Simulation summary

HSE gives CuGa3As2Se2 (P-4m2, No. 115) a calculated band gap Eg of 0.9 eV.
r²SCAN+rVV10 predicts that CsSrCl3 (Cmcm, No. 63) has an ω_max(Γ) without LO-TO splitting of 235 1/cm, a position of the strongest Raman peak of 96 1/cm, an absolute Raman efficiency of the dominant line at wavenumbers greater than 50 cm⁻¹ of 20.7 10⁻⁹ per cm and steradian, a total Raman dS/dΩ (non-LO modes with ω > 50 cm⁻¹) of 61.7 10⁻⁹ per cm and steradian and a contribution of the strongest Raman mode to the total peak area above 50 cm⁻¹ (without longitudinal optical modes) of 34 %.
anisotropic Eliashberg theory in r²SCAN gives Mg3B4 (Immm, No. 71) an anisotropic Migdal–Eliashberg critical temperature Tc calculated with r²SCAN of 0.1 K.
r²SCAN+rVV10 gives TiNb2Cd (P4mm, No. 99) (remark: the magnetic order is undecided) a total magnetic moment per atom of 0.0 μB/atom.
phonons alone in r²SCAN, at 300 K gives LiAg2 (I4/mmm, No. 139) a r2SCAN electron mean free path at 300 K of 23.6 nm.
r²SCAN, at 300 K with vibrations gives ZnV2O6 (P-1, No. 2) a phonon-corrected volume V at 300 K from the r2SCAN meta-GGA of 11.30 Å³ per atom. Experimentally, ZnV2O6 (C2) has a volume of 11.07 Å³/atom (diffraction).
r²SCAN+rVV10 gives Na2TiNiH6 (P4mm, No. 99) an E_f of -0.3 eV atom⁻¹.
r²SCAN+rVV10 predicts that SrS4O13 (P1, No. 1) has a D_calc of 2.75 g/cm3, a formation energy with respect to competing phases of 37 meV per atom and a cohesive energy per atom of 4.46 eV atom⁻¹.
r²SCAN predicts that HfZrSe6 (Pm) has a CBM effective mass of 0.32 m_e.
r²SCAN predicts that B2 TaRu has a D_calc of 14.86 g/cm3, a formation energy with respect to competing phases of 99 meV per atom, a cohesive energy per atom of 7.42 eV atom⁻¹ and a DOS at the Fermi level of 1.00 per eV per atom. Experiment gives TaRu (L1_0, P4/mmm) a density of 14.83 g/cm³.
r²SCAN predicts that YCoB4 (Pbam, No. 55) has a maximum local magnetic moment of 0.95 μ_B, a saturation magnetization of 0.00 T, an abs(P(EF)) of 0.0 % and a lowest energy among non-FM spin configurations, referenced to FM of -24 meV per magnetic atom.
GGA-PBEsol gives ThRhAu (P4/nmm, No. 129) a ρ(300 K) for 8 nm × 8 nm wire of 34.0 μΩ cm.
r²SCAN gives BaZnO2 (P3121) an ε∞ (r2SCAN) of 3.89.
GGA-PBEsol gives SrAu2 (P6/mmm, No. 191) (wavelength: 633, thickness: 10) a b* (yellowness/blueness) of 21, a CIELAB chroma of 23, a planar-surface αs of 45 %, a T_vis (daylight, 10 nm thick film) of 49 %, a hyperbolic bandwidth of 0.18 eV and a polarised reflectance contrast ΔR at 633 nm of 48 points.
r²SCAN gives Cs2AuF (Pmmm, No. 47) a D_calc of 5.76 g/cm3, a formation energy with respect to competing phases of 25 meV per atom and a cohesive energy per atom of 3.00 eV atom⁻¹.
r²SCAN predicts that MgTi2N2 (P-3m1) (remark: the magnetic order is undecided) has a maximum local magnetic moment of 0.22 μ_B, a saturation magnetization of 0.17 T, an abs(P(EF)) of 17 % and a lowest energy among non-FM spin configurations, referenced to FM of 1 meV per magnetic atom.
DD-r²SCANH gives MgF6 (I4/mmm) an excess of the smallest direct bandgap over the fundamental bandgap at the DD-r2SCANH level of 0.59 eV.
r²SCAN gives Na9Li16Lu6Ir5 (P4/mmm, No. 123) an atomic volume of 24 Å³ per atom.
r²SCAN predicts that Co2CrO6 (P-31m, No. 162) has a calculated band gap Eg of 0.0 eV.
r²SCAN+rVV10 gives Cs2LiInCl6 (Fm-3m, No. 225) a D_calc of 3.72 g/cm3, a formation energy with respect to competing phases of -12 meV per atom and a cohesive energy per atom of 3.40 eV atom⁻¹.
r²SCAN, against HSE06's band edges predicts that barium on the bismuth site (BaBi) in Ba2BiTaO6 (R-3, No. 148) has a position of the defect's donor level below E_CBM of 3.60 eV.
r²SCAN gives RbHClF (Ima2, No. 46) (remark: without LO-TO splitting) a top zone-centre optical mode of 2574 1/cm.
r²SCAN+rVV10 predicts that Cs2HfF6 (P-3m1) has a D_calc of 5.48 g/cm3, a formation energy with respect to competing phases of -40 meV per atom and a cohesive energy per atom of 5.27 eV atom⁻¹.
HSE gives Hg2Ge2O5 (C2/m, No. 12) an E_f of -1.1 eV atom⁻¹.